First-principles data

With r²SCAN, we obtain for 1T-hafnium(IV) sulfide (P-3m1) a high-frequency dielectric constant of 7.49. In experiments on HfS2 (P-3m1), the electronic permittivity is 6.3 (in the basal plane, FTIR micro-reflectance).
With HSE, we obtain for rhombohedral BN (boron nitride) (R3m) a high-frequency dielectric constant of 3.16, a wavenumber of the lowest optical phonon at the Γ point of 804 cm^-1 and a highest zone-centre vibrational frequency including the LO shift of 1637 cm^-1. In experiments on BN (F-43m), the electronic permittivity is 4.5.
Calculations on glaserite-type K3ScV2O8 with r²SCAN yield a high-frequency dielectric constant of 3.36, a lowest optic-mode frequency ω_opt,min of 50 cm^-1, a highest zone-centre vibrational frequency including the LO shift of 1010 cm^-1 and a negative-permittivity bandwidth in the 770–1250 cm⁻¹ range of 54 cm^-1.
Calculations on monoclinic Na2Sr2Ti4VSi2O16(PO4) (C2) with r²SCAN yield a high-frequency dielectric constant of 4.15, a wavenumber of the lowest optical phonon at the Γ point of 60 cm^-1, a highest zone-centre vibrational frequency including the LO shift of 1078 cm^-1 and a mean infrared-active phonon frequency of 120 cm^-1.
Calculations on monoclinic RbK2F7 (C2/m) with r²SCAN yield a high-frequency dielectric constant of 2.65.
With r²SCAN, we obtain for LiWO2N (Cc) a high-frequency dielectric constant of 6.41.
Calculations on cubic Cs2Ca2W3O12 (P213) with r²SCAN yield a high-frequency dielectric constant of 2.65, a wavenumber of the lowest optical phonon at the Γ point of -33 cm^-1 and a highest zone-centre vibrational frequency including the LO shift of 983 cm^-1.
With r²SCAN, we obtain for orthorhombic LuCuSnS3 (Cmcm) a high-frequency dielectric constant of 9.92, a wavenumber of the lowest optical phonon at the Γ point of -71 cm^-1 and a highest zone-centre vibrational frequency including the LO shift of 298 cm^-1.
Calculations on monoclinic CaBiO2Cl (P21/m) with r²SCAN yield a high-frequency dielectric constant of 3.78, a wavenumber of the lowest optical phonon at the Γ point of 70 cm^-1, a highest zone-centre vibrational frequency including the LO shift of 621 cm^-1 and a mean infrared-active phonon frequency of 110 cm^-1.
With r²SCAN, we obtain for tetragonal NaGaTe2 (I4/mcm) a high-frequency dielectric constant of 8.36.
Calculations on tetragonal Li2PbSiO4 (I-42m) with r²SCAN yield a high-frequency dielectric constant of 4.05, a wavenumber of the lowest optical phonon at the Γ point of 91 cm^-1, a highest zone-centre vibrational frequency including the LO shift of 950 cm^-1 and a mean infrared-active phonon frequency of 99 cm^-1.
Calculations on monoclinic SrSiN2 (P21/c) with r²SCAN yield a high-frequency dielectric constant of 4.43, a lowest optic-mode frequency ω_opt,min of 91 cm^-1, a highest zone-centre vibrational frequency including the LO shift of 1087 cm^-1 and a dielectric factor 1/ε∞ − 1/ε0 in the Fröhlich coupling of 0.157.
Calculations on tetragonal BiTe2O5Cl (P4/mmm) with r²SCAN yield a high-frequency dielectric constant of 7.08.
With r²SCAN, we obtain for Rb2WMo2O10 (P212121) a high-frequency dielectric constant of 3.39, a wavenumber of the lowest optical phonon at the Γ point of 35 cm^-1 and a highest zone-centre vibrational frequency including the LO shift of 996 cm^-1.
Calculations on tetragonal KNaO (P4/nmm) with r²SCAN yield a high-frequency dielectric constant of 2.91, a lowest optic-mode frequency ω_opt,min of 88 cm^-1, a highest zone-centre vibrational frequency including the LO shift of 430 cm^-1 and a frequency ω for in-phase motion of potassium and its periodic copies of 131 cm^-1.
With r²SCAN, we obtain for monoclinic TaO2(ClO2) (Cc) a high-frequency dielectric constant of 4.31.